When LaSi2 in P4132 is calculated with PET-OMat-S (machine-learned potential), the wavenumber of the lowest-lying optical phonon at the Brillouin zone centre (negative if imaginary) is 50.45 cm-1.
We ran HSE06@PBE on AgNO$_2$ in Imm2, No. 44 and found that its computed smallest direct gap is 3.292 eV.
We ran DFT-r2SCAN on lead zirconium tin oxide (Pb$_2$ZrSnO$_6$) in Amm2, No. 38 (-2.25% (100) biaxial strain) and found that its hole effective mass m$_h$* harmonically averaged over directions is 0.583 m_0.
We ran DFT (LDA) on tin zinc oxide (SnZnO$_2$) in Cmc2$_1$, No. 36 and found that its volume per atom is 13.0 Å^3/atom.
When hafnium vanadium carbide (Hf$_2$VC$_3$) in P2/m, No. 10 is calculated with DFT-PBE, the volume per atom is 11.4 Å^3/atom.
We ran DFT (LDA) on cadmium oxide (CdO) in Cmcm, No. 63 (with the lattice vectors of HgO) and found that its computed bandgap energy is 0.00 eV. Experimentally, unstrained CdO (Fm-3m) has a band gap of 0.8 eV.
When potassium bismuth niobium oxide (K$_2$BiNbO$_6$) in Fm$\bar{3}$m, No. 225 (pressurized to 2 GPa) is calculated with DFT-r2SCAN, the volume per atom is 13.4 Å^3/atom.
We ran DFT-PBEsol on ordered Hf$_{0.5}$Zr$_{0.5}$O$_2$ in Pmmn, No. 59 (+1.6% uniaxial deformation along [100]) and found that its unit-cell edge length a is 3.626 Å, its lattice constant b is 3.536 Å, its c-axis length is 10.30 Å, its mass per unit volume is 8.395 g/cc, its average nearest-neighbor distance ⟨d$_{NN}$⟩ is 2.067 Å and its shortest Zr nearest-neighbour distance is 2.064 Å.
When HfO$_8$SiZr$_2$ in P$\bar{4}$m2, No. 115 is calculated with SevenNet-0 (machine-learned potential) (remark: without LO-TO splitting), the highest phonon wavenumber at q = 0 (without LO–TO splitting) is 710 cm-1.
We ran GFN1-xTB (tight binding) on iridium cobalt silicide (IrCo$_3$Si$_4$) in R3, No. 146 and found that its volume per atom is 12.4 Å^3/atom.
We ran DFT-r2SCAN on CdHgPb3Se5 in Imm2 (remark: doubtful: it includes the strain energy of another functional's geometry) and found that its enthalpy of formation is -0.43 eV/atom.
When HfMn6Sn6 in P6/mmm (-1.5% biaxial strain in the (0001) plane) is calculated with DFT-PBE, the strain along the (0001) plane normal is 0.621 %.
When FeCo3 in Pmm2 (-1% biaxial strain in the (001) plane) is calculated with DFT-PBEsol, the total magnetic moment per atom is 1.73 Bohr magnetons per atom.
We ran DFT-PBEsol on Li2TaNbO6 in R3 (-2% biaxial strain in the (0001) plane) and found that its computed bandgap energy is 3.52 eV.
When B$_6$Ba$_2$MgO$_{12}$ in R$\bar{3}$, No. 148 (pressurized to 4.5 GPa) is calculated with GLLB-SC, the average electron effective mass is 0.54 m_0.
When ordered Cd$_{0.5}$Zn$_{0.5}$S in P3m1, No. 156 (+1.2% (10$\bar{1}$0) biaxial strain) is calculated with Stillinger-Weber (force field), the volume per atom is 22.5 Å^3/atom.
When Fe2BiAsO6 in R3 (+3% biaxial strain in the (0001) plane) is calculated with DFT-PBEsol, the strain along the (0001) plane normal is -1.893 %.
We ran DFT (LDA) on CN$_4$Ti$_5$ in Immm, No. 71 (-0.8% uniaxial deformation along [001]) and found that its density of states N(E) averaged over approximately E$_F$ ± 0.2 eV is 0.378 states/eV per atom.
We ran DFT-PBE on ordered PtGe$_{0.5}$Si$_{0.5}$ in P4/mmm, No. 123 (pressurized to 2 GPa) and found that its density of states N(E) averaged over approximately E$_F$ ± 0.2 eV is 0.503 states/eV per atom and its Fermi-surface average of v$_F$ is 6.444 10⁵ m/s.
When cubic perovskite CaO$_3$Zr (pressurized to 4.5 GPa) is calculated with GW (G0W0 from PBE), the computed bandgap energy is 5.19 eV.
We ran DFT-PBEsol on zinc-blende GaAs in F-43m and found that its Poisson's ratio from the Hill-averaged bulk and shear moduli is 0.242, its empirically predicted hardness H$_V$ is 6.520 GPa, its v$_L$ (polycrystal) is 4.898 km/s, its polycrystalline transverse sound velocity is 2.857 km/s and its Debye temperature from elastic constants is 333.2 K. Experiment gives it a Poisson's ratio of 0.29 (sphalerite), a Knoop hardness of 7.35 GPa (Knoop microindentation), a longitudinal speed of sound of 5.24 km/s, a transverse speed of sound of 3.35 km/s (300 K) and a Debye temperature of 345 K (cubic, 300 K).
When intermetallic LiPdAl$_2$ in Fm$\bar{3}$m, No. 225 is calculated with DFT-PBEsol (remark: without LO-TO splitting), the highest phonon wavenumber at q = 0 (without LO–TO splitting) is 436 cm-1.
We ran DFT-PBE on HfO$_8$Si$_2$Zr in Pm, No. 6 (with the lattice vectors of HfZrTi$_2$O$_8$) and found that its average nearest-neighbor distance ⟨d$_{NN}$⟩ is 1.908 Å and its ⟨d$_{NN}$⟩ (Si site, 6-fold coordination) is 1.932 Å.
When ordered PbSe$_{0.875}$Te$_{0.125}$ in C2/m, No. 12 (-2% (100) biaxial strain) is calculated with DFT-r2SCAN, the E$_{strain}$ is 5.713 meV per atom and the mean biaxial stress (tension positive) is -1.517 GPa.
We ran DFT (LDA) on InAl2Sb3 in P3m1 (+0.5% uniaxial strain along [0001]) and found that its computed smallest direct gap is 0.474 eV.
When Ge in P43212 (+1.5% uniaxial strain along [110]) is calculated with DFT-PBE, the E$_{strain}$ is 1.420 meV per atom and the uniaxial stress σ (positive in tension) is 1.411 GPa.
When O$_2$Ti-II in Pbcn, No. 60 (-0.5% (010) biaxial strain) is calculated with PET-MAD-S 1.6+D3(BJ) (machine-learned potential), the volume per atom is 10.1 Å^3/atom. In experiments on unstrained O2Ti (P42/mnm), the volume is 10.40 Å³/atom (diffraction).
When AsBNP in P3m1, No. 156 is calculated with PET-OMat-S (machine-learned potential) (remark: without LO-TO splitting), the highest phonon wavenumber at q = 0 (without LO–TO splitting) is 647 cm-1.
When ordered Sn$_{0.5}$Ge$_{0.5}$Te in C2/m, No. 12 is calculated with DFT-PBE, the computed smallest direct gap is 0.272 eV.
We ran DFT-r2SCAN on a sheet of HfPtS2Se2 (+0.8% biaxial strain in its plane) and found that its average nearest-neighbor distance ⟨d$_{NN}$⟩ is 2.479 Å, its distance between the outermost atomic planes is 3.142 Å, its shortest Pt nearest-neighbour distance is 2.423 Å and its distance from Pt to its farthest first-shell neighbor is 2.537 Å.
We ran DFT-PBE on potassium gold chloride (K$_2$AuCl$_3$) in P$\bar{3}$m1, No. 164 and found that its average electron effective mass is 0.56 m_0.
When intermetallic PdNi$_3$Sn$_4$ in Pm, No. 6 is calculated with SCAN, the density of states N(E) averaged over approximately E$_F$ ± 0.2 eV is 0.263 states/eV per atom.